Computed values

[DFT-PBEsol] Pd₅Eu (P6/mmm), -0.5% biaxial strain in the (0001) plane: magnetic moment = 1.08 μB per atom
[DFT-PBEsol] AlInScAg (Pmmm), on the lattice of MgScInAl: density of states within about 0.2 eV of the Fermi level = 0.567 states/eV per atom, mean Fermi velocity = 5.919 10⁵ m/s
[DFT-r2SCAN] Al₂In₅P₅As₂ (Imm2): volume = 24.8 Å³ per atom
[PET-MAD-S 1.6 (machine-learned potential)] ZnAu₅Sr (I-4m2): elastic constant C11 = 79.53 GPa, elastic constant C12 = 130.6 GPa, elastic constant C13 = 65.10 GPa, elastic constant C33 = 166.5 GPa, elastic constant C44 = 16.73 GPa
[DFT-r2SCAN] In₂Ag₂Au₇ (C2/m), +0.5% uniaxial strain along [001]: longest distance from Au to its first shell of neighbours = 3.361 Å
[PBEsol+D3(BJ)+SOC] Ca₂AsI (P3m1), +2.25% shear strain between [0001] and [1-100] (remark: doubtful): electron effective mass = 0.75 electron masses
[SevenNet-l3i5 (machine-learned potential)] Al₄Pt₃ (R-3m): shear modulus (Hill average) = 26.10 GPa, Young's modulus (Hill average) = 73.98 GPa, elastic constant C11 = 199.1 GPa, elastic constant C12 = 138.8 GPa, elastic constant C13 = 114.9 GPa, elastic constant C33 = 202.6 GPa
[DD-r2SCANH] InCdKCl₆ (P312), on the lattice of RbCdInCl6: calculated band gap = 6.97 eV
[DFT-PBEsol] Al₂Ni₃Mn (P4/mmm): orbital moment of the most magnetic element = 0.012 μB, Poisson's ratio (Hill average) = 0.340
[GLLB-SC] indium germanate (In₂Ge₂O₇) (C2/m), at 9 GPa: electron effective mass = 0.32 electron masses
[PET-OMat-S (machine-learned potential)] Al₃NiCuIrLa₃ (P-62m): shear modulus (Hill average) = 26.58 GPa, Young's modulus (Hill average) = 71.16 GPa, elastic constant C11 = 92.49 GPa, elastic constant C12 = 52.06 GPa, elastic constant C13 = 65.55 GPa, elastic constant C33 = 127.0 GPa
[DFT-HSE06] MgHg2STe2 (Cm), at 1 GPa: calculated smallest direct gap = 0.895 eV
[DFT-PBEsol] Cu₂MnTeO₆ (R3), -0.75% biaxial strain in the (0001) plane: density of states within about 0.2 eV of the Fermi level = 0.629 states/eV per atom, spin polarisation near the Fermi level = 31.83 %, largest spin moment on one atom = 2.802 μB, energy relative to the unstrained cell = 2.173 meV/atom, mean in-plane stress, positive in tension = -1.293 GPa
[PET-OMat-S (machine-learned potential)] Ta₂PdO₆ (P4₂/mnm): bulk modulus = 188 GPa
[MACE-MPA-0 (machine-learned potential)] Mg₅OSe₄ (Immm): volume = 18.6 Å³ per atom
[MACE-MPA-0 (machine-learned potential)] BiTiSr₂Se₆ (R-3) (remark: without LO-TO splitting): highest zone-center phonon = 199 cm⁻¹
[SG4] Hf₃Ta₃Ti₂ (Immm): density of states within about 0.2 eV of the Fermi level = 1.800 states/eV per atom
[HSEsol] Ga₂Cr₂SeS₅ (Cm), spins ferromagnetic: largest spin moment on one atom = 3.095 μB
[MS-PBEl] Mg3Sn5 (Pmmm), on the lattice of In3Sn5 (remark: doubtful): density of states within about 0.2 eV of the Fermi level = 0.438 states/eV per atom
[DFT-r2SCAN] InAg₂F₅ (Cmcm), -0.5% biaxial strain in the (010) plane: lattice constant a = 4.211 Å, lattice constant b = 12.64 Å, lattice constant c = 10.32 Å, density = 5.145 g/cm³, mean distance to the nearest neighbour = 2.131 Å, shortest distance from F to its first shell of neighbours = 2.043 Å
[MACE-MPA-0 (machine-learned potential)] Zn2GaAl3O8 (Cm): volume = 10.3 Å³ per atom
[mBJ] wolframite-type magnesium tungstate, -0.75% uniaxial strain along [100]: electron effective mass = 3.04 electron masses
[PET-OMat-S (machine-learned potential)] PbLu₃C (Pm-3m), on the lattice of Lu3SnC: shear modulus (Hill average) = 67.50 GPa, Young's modulus (Hill average) = 162.8 GPa, elastic constant C11 = 199.1 GPa, elastic constant C12 = 38.60 GPa, elastic constant C44 = 60.12 GPa, Poisson's ratio (Hill average) = 0.205
[AM05] GaRu₃C (Pm-3m): volume = 12.5 Å³ per atom
[MACE-MPA-0 (machine-learned potential)] ZnRh₅Fe₄ (P4/mmm): volume = 13.8 Å³ per atom
[DFT-PBEsol] SnIn₂Cu₄ (R-3m): volume = 17.0 Å³ per atom
[DFT-r2SCAN] Fe3Ni2 (P4/mmm): magnetic moment = 1.96 μB per atom; vs measured: Fe0.6Ni0.4 (alloy, Fm-3m): saturation moment per atom = 1.8 μB (experimental value quoted from Swartzendruber et al.)
[evGW@r2SCAN] CaSr₄Te₅ (R-3m): calculated smallest direct gap = 3.972 eV
[DFT-r2SCAN] FeCo (Pnma), on the lattice of TiCo: magnetic moment = 2.42 μB per atom; vs measured: unstrained FeCo (CuZn type, Pm-3m): saturation moment per atom = 2.35 μB (0 K, ordered state)
[DFT-r2SCAN] CdCu₂SiS₂Se₂ (Fmm2): lowest optical phonon at the zone centre (negative if imaginary) = 50.86 cm⁻¹
[DFT-r2SCAN] InPbCsBr₅Cl (P1), at 3 GPa: electron effective mass = 0.68 electron masses
[WC] LiGaMn2O6 (R3), spins ferromagnetic: hole mass (harmonic mean over directions) = 2.358 m_e, largest spin moment on one atom = 2.696 μB